Calculated properties

formula & space group & system & functional & remark & calculated band gap [eV] & expt. \\
\hline
ordered GaAs$_{0.875}$Sb$_{0.125}$ & I$\bar{4}$2m & - & HSE06 & - & 1.14 & - \\
C$_{6}$H$_{4}$BrNO$_{3}$ & P2$_{1}$/c & - & HSE06+D3 & - & 2.46 & - \\
AuInO2 & P63/mmc & on the lattice of AuBiO2 & HSE06 & doubtful & 0.58 & - \\
Tl2PuCl6 & P-3m1 & - & r²SCAN & - & 1.14 & - \\
ordered Ba$_{0.75}$Sr$_{0.25}$CuO$_{2}$ & Cm & under biaxial strain of +3% in the (010) plane, other dimensions fixed & PBEsol+U+D3(BJ) & - & 0.00 & - \\
europium silver gold arsenide Eu$_{2}$AgAuAs$_{2}$ & P$\bar{6}$m2 & - & MS-PBEl & - & 0.00 & - \\
HgGe2SnTe4 & Cmmm & - & HSE06 & - & 0.00 & - \\
ordered TiS$_{1.5}$Se$_{0.25}$Te$_{0.25}$ & P3m1 & - & HSE06 & - & 0.00 & - \\
Rh$_{7}$Ag intermetallic & Fm$\bar{3}$m & +1.2% biaxial strain parallel to (001) & HSE06 & - & 0.00 & - \\
KBiRu2O6 & P4/mmm & - & PBEsol & - & 0.00 & - \\
HfPtS$_{3}$Te & P3m1 & at the lattice parameters of HfSnS$_{3}$Te & HSE06 & - & 1.11 & - \\
strontium lead selenide SrPb$_{5}$Se$_{6}$ & C2/m & - & HSE12 & - & 1.59 & - \\
Cs$_{2}$TaSBr$_{5}$ & I4mm & - & TPSS & - & 1.96 & - \\
Tl4MnSnF12 & R-3m & at 8 GPa & PBEsol+U & - & 1.31 & - \\
β-Al$_{2}$TiO$_{5}$ & Cmcm & - & HSE06 & - & 4.71 & - \\
ZrVSi$_{2}$O$_{7}$ & C2 & collinear AFM, moments changing sign from one (110) plane to the next & RS-DDH & - & 3.46 & - \\
Li3VO4 & P2/c & -3% uniaxial strain along [010] & sX-LDA & - & 3.75 & unstrained Li3VO4 (Pmn21): optical gap 3.87 eV (single crystal, UV-visible transmission edge) \\
molybdenum telluride MoTe$_{2}$ & C2/m & - & LDA & - & 0.00 & MoTe2 (2H): band gap 1.0 eV (bulk, approximate value) \\
CsMg$_{4}$Bi$_{3}$ intermetallic & P4/mmm & - & M06-SX & - & 0.98 & - \\
CH$_{4}$N$_{2}$Te & P2$_{1}$/c & - & HSE06+D3(BJ) & - & 4.01 & - \\
chromium tungsten titanium carbide Cr$_{3}$WTi$_{2}$C$_{6}$ & C2/m & under uniaxial strain of -3% in the [010] direction & BEEF-vdW & - & 0.00 & - \\
Hf$_{2}$Co$_{2}$Ag intermetallic & P4/mbm & - & HSE06 & - & 0.00 & - \\
zirconium titanium platinum selenide Zr$_{2}$TiPtSe$_{8}$ & P2/m & 1 GPa & HSE06+D3(BJ) & doubtful & 0.28 & - \\
CuCo5Ge3 & P63/mcm & - & r²SCAN & - & 0.00 & - \\